Nb in Im-3m (at 10 GPa) was studied in r2SCAN, where its volume equals 17.1 Å³ per atom. In the lab, Nb (Im-3m) at ambient pressure shows a volume of 18.56 Å³/atom (diffraction).
SnGaCaH in P3m1 was studied in HSE06+D3(BJ), where its calculated minimum vertical band gap equals 1.533 eV.
Within r2SCAN, VMoHfC₂ in R3m is found to have a B_0 of 236 GPa.
Al₅RhTa₂ in P4/mmm was studied in PET-OMat-S (machine-learned potential), where its second-order elastic constant C44 equals 68.13 GPa, its Voigt-Reuss-Hill Poisson ratio ν_VRH equals 0.305, its longitudinal sound velocity v_l (polycrystalline) equals 5.381 km s⁻¹, its isotropic aggregate V_S equals 2.852 km s⁻¹ and its Debye temperature from elastic constants equals 376.9 K.
WC-type molybdenum phosphide (+1.5% uniaxial strain along [1-100], other dimensions held) was studied in PBEsol, where its electron-phonon coupling parameter equals 0.269 and its electron mean free path at 300 K equals 10.69 nm.
SnAg₂Pd in Fm-3m was studied in PBEsol, where its enthalpy of formation equals -0.11 eV/atom.
Within PET-MAD-S 1.6 (machine-learned potential), AuAg2Sb in P-3m1 is found to have a B_0 of 85 GPa.
half-Heusler ScNiSb in F-43m (+2.25% biaxial strain in the (001) plane) was studied in GW (G₀W₀@PBE), where its calculated bandgap energy equals 0.49 eV. Experiment gives unstrained ScNiSb (F-43m) a band gap of 0.38 eV (Arrhenius fit of resistivity).